DFT results

| formula | symmetry | functional | remark | V/N [Å^3/atom] | experiment |
|---|---|---|---|---|---|
| CaZn2P2 | P-3m1 | r2SCAN-L | - | 18.9 | volume 19.31 Å³/atom (diffraction) |
| Ba4Cu3Ge20 | Pm-3n | rVV10 | - | 24.0 | volume 22.53 Å³/atom (diffraction) |
| NbF5 | C2/m | r2SCANh | - | 14.4 | volume 14.72 Å³/atom (diffraction) |
| fluorite-type BaF2 | - | optB88-vdW | - | 19.8 | volume 19.86 Å³/atom (diffraction) |
| antifluorite K2Se | Fm-3m | SCAN | - | 37.3 | volume 37.69 Å³/atom (diffraction) |
| rhombohedral BiFeO3 | R3c | revTPSS | - | 12.3 | volume 12.40 Å³/atom (10 K, diffraction) |
| orthorhombic perovskite TbFeO3 | - | r2SCAN+D3 | - | 11.2 | volume 11.39 Å³/atom (diffraction) |
| B6P | R-3m | MS2 | - | 8.6 | - |
| SrGa2S4 | Fddd | AM05 | - | 23.4 | - |
| C15 HfCo2 | Fd-3m | r2SCAN-L | - | 13.9 | volume 13.68 Å³/atom (diffraction) |
| β-brass (CuZn) | Pm-3m | r2SCAN+D4 | - | 12.3 | volume 12.77 Å³/atom (diffraction) |
| wolframite-type InNbO4 | - | PBEsol, at 300 K with vibrations, on the crystal relaxed again in that | - | 12.1 | volume 11.96 Å³/atom (diffraction) |
| δ-CsPbI3 | Pnma | r2SCANh | - | 46.4 | volume 44.51 Å³/atom (295 K, diffraction) |
| MnPt | P4/mmm | DFT-r2SCAN | - | 14.7 | volume 13.79 Å³/atom (diffraction) |
| Li3NiCoMnO6 | C2 | HSEsol | - | 8.1 | - |
| ErAu2 | I4/mmm | DFT-r2SCAN | - | 20.2 | volume 19.94 Å³/atom (diffraction) |
| NaLiHSiB3O8 | P21/c | DFT-PBE | - | 10.3 | volume 9.90 Å³/atom (298 K, diffraction) |
| rutile-type IrO2 | - | DFT-HSE06 | - | 10.4 | volume 10.68 Å³/atom (diffraction) |
| alpha-Ti3SiC2 | - | BLYP | - | 12.5 | volume 11.96 Å³/atom (diffraction) |
| Ru2Si3 | Pbcn | RPBE | - | 14.1 | volume 13.45 Å³/atom (diffraction) |
| A15 Ti3Ir | - | vdW-DF3-opt2 | - | 15.4 | volume 15.71 Å³/atom (diffraction) |
| monoclinic NdPO4 | - | optB88-vdW | - | 12.4 | volume 12.14 Å³/atom (diffraction) |
| O3-LiVO2 | - | optB86b-vdW | - | 8.6 | - |
| zinc-blende GaN | F-43m | LAK | - | 11.8 | GaN (P63mc): volume 11.52 Å³/atom (diffraction) |
| HfAu2 | I4/mmm | B3LYP | - | 19.2 | - |
| Nb | Im-3m | DFT-PBE | - | 18.1 | volume 18.56 Å³/atom (diffraction) |
| antifluorite Mg2Ge | Fm-3m | PET-MAD (a learned potential that was trained on r2SCAN), at its own relaxed structure and not DFT's | - | 21.5 | - |
| FeB-type LaSi | Pnma | DFT (LDA) | - | 24.2 | volume 25.16 Å³/atom (diffraction) |
| Mg2Cu | Fddd | SCAN | - | 17.5 | volume 18.22 Å³/atom (diffraction) |
| columbite MgNb2O6 | - | r2SCAN+rVV10 | - | 11.2 | volume 11.31 Å³/atom (diffraction) |
| ThOTe | P4/nmm | RPBE | it relaxed far from the starting structure | 31.5 | volume 21.47 Å³/atom (diffraction) |
| Na2Zn3(SeO3)4 | C2/c | revPBE+D3 | - | 14.2 | volume 14.16 Å³/atom (293 K, diffraction) |